Calculated properties

[DFT (PBEsol)] SrMg2P2O8 (P-3) (remark: without LO-TO splitting): highest-frequency Γ mode without LO–TO splitting = 1161 1/cm
[DFT (PBEsol)] BeCd3S4 (I-42m), on the lattice of BeCd3Se4 (remark: without LO-TO splitting): highest-frequency Γ mode without LO–TO splitting = 381 1/cm
[PET-MAD-S 1.6+D3(BJ) (machine-learned potential)] In3GaAl2Sb6 (P3m1) (remark: without LO-TO splitting): highest-frequency Γ mode without LO–TO splitting = 321 1/cm
[HSE03] Ta2AlC MAX phase (remark: without LO-TO splitting): highest-frequency Γ mode without LO–TO splitting = 691 1/cm
[DFT (r2SCAN)] Ge2HfN4 (R3m) (remark: without LO-TO splitting): highest-frequency Γ mode without LO–TO splitting = 891 1/cm
[hybrid DFT (HSE06)] ScMnCuPt (F-43m) (remark: without LO-TO splitting): highest-frequency Γ mode without LO–TO splitting = 244 1/cm
[PET-OMat-S (machine-learned potential)] Nb8Ag (I4/mmm), +1% (001) biaxial strain, out-of-plane dimension fixed (remark: without LO-TO splitting): highest-frequency Γ mode without LO–TO splitting = 203 1/cm
[HSE12] Pt2CuAl (P4/mmm) (remark: without LO-TO splitting): highest-frequency Γ mode without LO–TO splitting = 245 1/cm
[HISS] LaAl2Si2 (P-3m1), +2% biaxial strain in the (0001) plane (remark: without LO-TO splitting): highest-frequency Γ mode without LO–TO splitting = 363 1/cm
[DFT (r2SCAN)] ZnHg4Se5 (I-4m2) (remark: without LO-TO splitting): highest-frequency Γ mode without LO–TO splitting = 197 1/cm
[DFT (PBEsol)] VTa3Nb2C3 (P3m1) (remark: without LO-TO splitting): highest-frequency Γ mode without LO–TO splitting = 662 1/cm
[DFT (PBEsol)] RbLiMg3O4 (Cm) (remark: without LO-TO splitting): highest-frequency Γ mode without LO–TO splitting = 617 1/cm
[DFT (PBEsol)] LaCuOTe (lanthanum copper oxytelluride) (P4/nmm) (remark: without LO-TO splitting): highest-frequency Γ mode without LO–TO splitting = 403 1/cm
[SG4] SrThF6 (R-3) (remark: without LO-TO splitting): highest-frequency Γ mode without LO–TO splitting = 558 1/cm
[SevenNet-l3i5 (machine-learned potential)] Cs2N3I (P4/mbm) (remark: without LO-TO splitting): highest-frequency Γ mode without LO–TO splitting = 2153 1/cm
[DFT (PBEsol)] MnCo5P (P4/mmm) (remark: without LO-TO splitting): highest-frequency Γ mode without LO–TO splitting = 430 1/cm
[PET-OMat-S (machine-learned potential)] Ba2TlTaO6 (Fm-3m), -0.8% uniaxial strain along [001] (remark: without LO-TO splitting): highest-frequency Γ mode without LO–TO splitting = 771 1/cm
[hybrid DFT (HSE06)] Cu2Al2SeS3 (C2) (remark: without LO-TO splitting): highest-frequency Γ mode without LO–TO splitting = 438 1/cm
[WC] Rb4SSe (P4/mmm), +1% (001) biaxial strain, out-of-plane dimension fixed (remark: without LO-TO splitting): highest-frequency Γ mode without LO–TO splitting = 152 1/cm
[r2SCAN+D3(BJ)] K2TeO3 (P321) (remark: without LO-TO splitting): highest-frequency Γ mode without LO–TO splitting = 775 1/cm
[CHGNet 0.3.0+D3(BJ) (machine-learned potential)] InGa3P3As (R3m) (remark: without LO-TO splitting): highest-frequency Γ mode without LO–TO splitting = 244 1/cm
[DFT (r2SCAN)] ScIn2AlN4 (C2/m) (remark: without LO-TO splitting): highest-frequency Γ mode without LO–TO splitting = 641 1/cm
[GFN1-xTB (tight binding)] anatase TiO2 (I41/amd) (remark: without LO-TO splitting): highest-frequency Γ mode without LO–TO splitting = 535 1/cm; vs experiment: highest zone-centre phonon 639 cm⁻¹ (anatase, powder, Raman)
[optB88-vdW] tetragonal tungstia (P4/nmm), +1.5% shear, axes [001] and [110] (remark: without LO-TO splitting): highest-frequency Γ mode without LO–TO splitting = 981 1/cm